Computed values

Crystal & Space group & Case & Functional & Remark & Result & expt. \\
\hline
pyrite-type stannic oxide & - & Si_O, 3.12% Si doping & PBEsol & - & theoretical largest gap near E_F 1.073 eV; theoretical E_LUMO − E_HOMO 0.000 eV & SnO2 (P42/mnm): band gap 3.5 eV (n-type electrode) \\
SnSe & I4/m & Bi substituting for Sn, 1 in 12 & PBEsol & - & theoretical largest gap near E_F 0.439 eV; theoretical E_LUMO − E_HOMO 0.000 eV & undoped SnSe (Pnma): band gap 0.9 eV (approximate) \\
ScGaO3 & R3 & Sn_Sc (site 1 of 2), 1 out of 8 & LDA & - & theoretical largest gap near E_F 2.665 eV; theoretical E_LUMO − E_HOMO 0.000 eV & - \\
Ge3Si2C3 & Fmm2 & - & HLE17 & - & theoretical largest gap near E_F 0.764 eV; theoretical E_LUMO − E_HOMO 0.764 eV & - \\
InGaAl2Sb4 & I-4 & Tl_In, 1 out of 5 & PBEsol+D3(BJ) & - & theoretical largest gap near E_F 0.450 eV; theoretical E_LUMO − E_HOMO 0.450 eV & - \\
In8Te2Se3S3 & Pm & Va_S^{0} (site 3 of 3), 32-atom supercell & HSE06+D3(BJ) & - & theoretical largest gap near E_F 0.749 eV; theoretical E_LUMO − E_HOMO 0.749 eV & - \\
HfSn3S4Se4 & P3m1 & Hf_Sn^{0} (site 1 of 3), 36-atom supercell & LDA & - & theoretical largest gap near E_F 0.290 eV; theoretical E_LUMO − E_HOMO 0.290 eV & - \\
β-tellurium(VI) oxide & - & Y_Te, 1 out of 8 & vdW-DF-cx & - & theoretical largest gap near E_F 1.209 eV; theoretical E_LUMO − E_HOMO 0.000 eV & undoped TeO3 (VF3-type rhombohedral (phase I, beta-TeO3), R-3c): band gap 3.25 eV (powder) \\
GaAl3B4N8 & Cm & - & HSE06 & - & theoretical largest gap near E_F 5.410 eV; theoretical E_LUMO − E_HOMO 5.410 eV & - \\
vysotskite (palladium(II) sulfide) & P4_2/m & Hf_Pd (site 3 of 3), 1 out of 16 & HSE06 & - & theoretical largest gap near E_F 0.800 eV; theoretical E_LUMO − E_HOMO 0.000 eV & undoped PdS (P42/m): band gap 1.6 eV \\
pyrochlore gadolinium stannate & - & Ge_Sn, 1 out of 8 & DD-RSH-CAM & - & theoretical largest gap near E_F 5.602 eV; theoretical E_LUMO − E_HOMO 5.602 eV; net spin magnetic moment per cell 56 Bohr magnetons; maximum atom-resolved spin moment 6.980 Bohr magnetons & undoped Gd2Sn2O7 (Fd-3m): band gap 4.9 eV (experimental value quoted from Pei et al.) \\
MgCdHg2Se4 & I-42m & - & HSE06 & - & theoretical largest gap near E_F 1.097 eV; theoretical E_LUMO − E_HOMO 1.097 eV & - \\
arsenic(V) sulfide & Fdd2 & - & SOGGA11 & doubtful: it relaxed to a cell whose proportions differ from the given one's by over 8% & theoretical largest gap near E_F 1.914 eV; theoretical E_LUMO − E_HOMO 1.914 eV & As2S5 (amorphous): optical gap 2.2 eV (optical absorption edge) \\
CaCd2P2 & P-3m1 & - & vdW-DF-cx & - & theoretical largest gap near E_F 0.949 eV; theoretical E_LUMO − E_HOMO 0.949 eV & band gap 1.58 eV (powder, photoluminescence) \\
Mg2NF & I41/amd & - & r²SCANh & - & theoretical largest gap near E_F 3.620 eV; theoretical E_LUMO − E_HOMO 3.620 eV & - \\
Ga4Al3Sb7 & P1 & - & HSE06 & - & theoretical largest gap near E_F 1.348 eV; theoretical E_LUMO − E_HOMO 1.348 eV & - \\